Within DFT (PBE), FeCoPt2B4 (Pm) (+1.6% biaxial strain in the (100) plane) is found to have a theoretical band gap of 0.00 eV.
ZnMgSi2O6 (Cm) (biaxially strained by +1% in the (100) plane) was studied in PBE0@PBE, where its theoretical band gap equals 6.34 eV.
the hafnium titanium selenide Hf3TiSe8 (P-4m2) was studied in HSEsol, where its theoretical band gap equals 0.70 eV.
FeCu6GeS8 (F-43m) ((001) biaxial strain, ε_∥ = -2.4%, ε_⊥ = 0) was studied in DFT (PBEsol), where its theoretical band gap equals 0.00 eV.
cubic PbTiO3 (Pm-3m) (started as Pmmm) was studied in PBE0, where its theoretical band gap equals 3.43 eV.
HfTiO4 (P-4m2) was studied in WC, where its theoretical band gap equals 2.34 eV. As measured, HfTiO4 (orthorhombic, Pbcn) has an optical gap of 3.42 eV (film, as deposited, indirect allowed transition, XPS Hf:Ti 0.48:0.52, optical absorption).
the tungsten chromium oxide WCr3O8 (Pm) (biaxially strained by -1.5% in the (001) plane) was studied in optB88-vdW, where its theoretical band gap equals 0.00 eV.
marcasite-type RuSb2 (Pnnm) (+1% biaxial strain in the (001) plane) was studied in DFT (r2SCAN), where its theoretical band gap equals 0.18 eV. Experiment gives unstrained RuSb2 (Pnnm) a band gap of 0.33 eV (electrical transport).
HfZr2SnO8 (Amm2) (+4.5% shear strain between [001] and [100]) was studied in DFT (PBE), where its theoretical band gap equals 3.01 eV.
Within HSE06@PBE, lead(II) selenide (Cmcm) (constrained to the PbS lattice) is found to have a theoretical band gap of 0.87 eV. When unstrained PbSe (halite, Fm-3m) is measured, the band gap is 0.27 eV.
Within PBEsol+D3, H12CuGeN2O6 (P-1) is found to have a theoretical band gap of 0.64 eV.
trimolybdenum phosphide (I-42m) ([001] axis strained by -2.25%, remaining dimensions unchanged) was studied in DFT (PBEsol), where its theoretical band gap equals 0.00 eV. In the lab, unstrained Mo3P (I-42m) shows a band gap of 0 eV (a metal, no gap).